Calculated properties

Task: estimate the HSE06@PBE result for CdIn₂Se₂Te₂ (space group Fmm2, no. 42).
Answer: theoretical bandgap 0.89 eV

Q: What does DFT (r2SCAN) give for Cu₂GaAlO₄ (space group P3̄m1, no. 164)?
A: The theoretical bandgap is 1.68 eV.
Experimentally, CuAl0.5Ga0.5O2 (alloy, R-3m) has a band gap of 2.84 eV (optical absorption).

Q: What does LAK give for HfWMo₂N₄ (space group P2/m, no. 10) (shear strain of +4.5% between the [010] and [100] directions)?
A: The theoretical bandgap is 0.00 eV.

Q: What does GW (G₀W₀@PBE) give for WS₂ (space group P6₃/mmc, no. 194) (ε_biax = +3% in the (0001) plane)?
A: The theoretical bandgap is 1.09 eV.
Experiment gives unstrained WS2 (2H, P63/mmc) a band gap of 1.35 eV.

Q: What does DFT (PBE) give for LiCu₂ (space group P6/mmm, no. 191)?
A: The theoretical bandgap is 0.00 eV.

Q: What does HSE06@PBE give for Cd2Zn6S5Se3 (space group P3m1)?
A: The theoretical bandgap is 1.74 eV.

Task: estimate the DFT (r2SCAN) result for a two-dimensional (2D) nanosheet of CeLaTe₆ (isotropic in-plane strain of -0.5%).
Answer: theoretical bandgap 0.00 eV

Q: What does DFT (PBEsol) give for In₅N₂P₃ (space group Imm2, no. 44) (uniaxially strained by -2.25% along [100])?
A: The theoretical bandgap is 0.00 eV.

Task: estimate the PBE+rVV10L result for ordered Sn₀.₅Si₀.₁₂₅Ge₀.₃₇₅ (space group P3m1, no. 156).
Answer: theoretical bandgap 0.00 eV

Q: What does DFT (PBEsol) give for Li2NbBiO6 (space group R3) (R3 order with 50% unlike pairs)?
A: The theoretical bandgap is 0.38 eV.

Q: What does RPBE give for a sheet of BiOI?
A: The theoretical bandgap is 1.79 eV.

Task: estimate the PBE0 result for KLiH₂S₂ (space group P4̄m2, no. 115) (8 GPa).
Answer: theoretical bandgap 4.26 eV